1. NiCo5Mn6 (Immm): DFT-r2SCAN net magnetic moment μ 2.1 Bohr magnetons per atom
2. Ni3PtCo3 (P63/m), (0001) surface, 10.2 Å film: DFT-PBEsol net magnetic moment μ 1.1 Bohr magnetons per atom
3. Al4Np (Imma): DFT-r2SCAN (remark: not the ground state) net magnetic moment μ 0.8 Bohr magnetons per atom
4. Ni2Fe (Cmcm): DFT-HSE06 net magnetic moment μ 1.6 Bohr magnetons per atom; vs measured: Ni2Fe (alloy, Fm-3m): saturation moment per atom = 1.444 μB (2 K, SQUID)
5. SrMnSb2 (P4/nmm): mBEEF (remark: not the ground state) net magnetic moment μ 1.0 Bohr magnetons per atom
6. Ni4Pd, (110)-oriented slab, about 8 Å thick ({210} on the underlying cubic axes), with Fe for the outermost Ni: DFT-HSE06 net magnetic moment μ 1.3 Bohr magnetons per atom
7. Cu2Sb-type AlMnGe: DFT-r2SCAN net magnetic moment μ 0.7 Bohr magnetons per atom; vs measured: saturation moment per atom = 0.567 μB (Cu2Sb type)
8. MnCoGe (P63/mmc): PBEsol+SOC net magnetic moment μ 1.0 Bohr magnetons per atom; vs measured: net moment = 0.927 μB/atom